DFT results

With a fit to the RPA's screening (on r2SCAN's bands), we obtain for vacancy-ordered double perovskite Br6Cs2Sn [Fm-3m] a screening wave vector of 1.19 Å⁻¹.
With HSE06 hybrid DFT, we obtain for F8GePb [R-3] a calculated energy gap of 4.71 eV.
Calculations on CeGeHHf [P4/nmm] with DFT (PBE) yield a maximum atomic magnetic moment μ_max of 0.38 μ_B, a J_s of 0.00 T, an abs((N_↑ − N_↓)/(N_↑ + N_↓)) at E_F of 0.0 % and an energy by which FM order is favored over the best competing order of -3 meV per magnetic atom.
With r2SCAN meta-GGA, we obtain for CrMn3Se4 [Pmn21] a net spin moment of 0.12 μ_B/atom.
Calculations on AlAuZr [F-43m] with HSE06 hybrid DFT yield a calculated energy gap of 0.86 eV.
Calculations on K2PdPo2 [Immm] with HSE06 hybrid DFT yield a calculated minimum direct band gap of 1.47 eV.
With r2SCAN meta-GGA, we obtain for AgBiCdSe3 [Cmcm] a calculated density of 7.53 g/cm^3, a decomposition energy (negative if stable) of 59 meV/atom and an E_coh per atom of 2.71 eV/atom.
Calculations on Rh7Si6Zr4 [Im-3m] with r2SCAN meta-GGA yield a calculated density of 8.03 g/cm^3, a decomposition energy (negative if stable) of 7 meV/atom, an E_coh per atom of 6.30 eV/atom and a N(E_F) of 0.32 per eV per atom.
In the lab, PSi (Cmc21) shows a density of 2.4 g/cm³ (powder). With r2SCAN+rVV10, we obtain for PSi [P63/mmc] a calculated density of 2.39 g/cm^3 and an E_coh per atom of 4.35 eV/atom.
Calculations on ZrNiGe [Pnma] with DFT (PBE) yield a calculated density of 7.80 g/cm^3, a decomposition energy (negative if stable) of -71 meV/atom, an E_coh per atom of 5.69 eV/atom and a N(E_F) of 0.20 per eV per atom.
Calculations on Rb2MgHfO4 [P2/c] with r2SCAN meta-GGA yield a net spin moment of 0.00 μ_B/atom.
With r2SCAN+rVV10, we obtain for Cl2CrCs4P2 [C2/m] (remark: the magnetic order is undecided) a maximum atomic magnetic moment μ_max of 2.34 μ_B, a J_s of 0.07 T, an abs((N_↑ − N_↓)/(N_↑ + N_↓)) at E_F of 100 % and an energy by which FM order is favored over the best competing order of 0.0 meV per magnetic atom.
Calculations on MgSnTeO6 [P312] with r2SCAN meta-GGA yield an atomic volume of 11.8 Å^3/atom.
With PBEsol against the same mixture relaxed again, we obtain for DyLi3S3 [P-31m] (compare: mixture) an E(compound) − E(competing-phase mixture) in PBEsol of 44 meV/atom.
Experiment gives Cs2F6Ge (Fm-3m) a volume of 20.18 Å³/atom (diffraction). With r2SCAN meta-GGA, we obtain for Cs2F6Ge [Fm-3m] an atomic volume of 20.1 Å^3/atom.
With r2SCAN+rVV10, we obtain for Bi2LaNa3 [I-42d] an atomic volume of 35.7 Å^3/atom.